Simulation summary

CoFe (space group Pm-3m) was studied in EAM (force field), where its cell volume per atom equals 11.4 Å3/atom. Experiment gives CoFe (Pm-3m) a volume of 11.66 Å³/atom (diffraction).

Fe (space group Im-3m) (+1.6% biaxial strain in the (001) plane) was studied in EAM (force field), where its cell volume per atom equals 11.8 Å3/atom. In experiments on unstrained Fe (Im-3m), the volume is 11.64 Å³/atom (10 K, diffraction).

Within EAM (force field), Ti3Pt2CuAl6 (space group Imm2) (+3% biaxial strain in the (010) plane) is found to have a cell volume per atom of 16.2 Å3/atom.

Sc2GaAlO6 (space group P-6m2) (-3.6% biaxial strain in the (0001) plane) was studied in SevenNet-l3i5 (machine-learned potential), where its cell volume per atom equals 10.5 Å3/atom.

HfO2 (space group Pa-3) was studied in rVV10, where its cell volume per atom equals 11.7 Å3/atom. In the lab, HfO2 (P21/c) shows a volume of 11.53 Å³/atom (diffraction).

Fe2CoNiB4 (space group Pm) (-1.5% biaxial strain in the (100) plane) was studied in MACE-MPA-0 (machine-learned potential), where its cell volume per atom equals 7.7 Å3/atom.

Ti3P2S3 (space group P-62m) was studied in GGA-PBE, where its cell volume per atom equals 16.9 Å3/atom.

Within GGA-PBE, CoSi2 (cobalt disilicide) (space group I4/mmm) is found to have a cell volume per atom of 12.0 Å3/atom. In experiments on CoSi2 (Fm-3m), the volume is 12.87 Å³/atom (diffraction).

Within revPBE, IrCo3Si4 (space group R3) is found to have a cell volume per atom of 11.8 Å3/atom.

Within PBE+D3(BJ), 3R-WS2 (space group R3m) (at 3 GPa) is found to have a cell volume per atom of 16.6 Å3/atom. In experiments on WS2 (R3m) at ambient pressure, the volume is 17.74 Å³/atom (diffraction).

BaTiF6 (barium hexafluorotitanate) (space group P2/m) was studied in r2SCAN meta-GGA, where its cell volume per atom equals 15.2 Å3/atom.

Within DFT-LDA, SnSi3O8 (space group C2) (at 6 GPa) is found to have a cell volume per atom of 10.9 Å3/atom.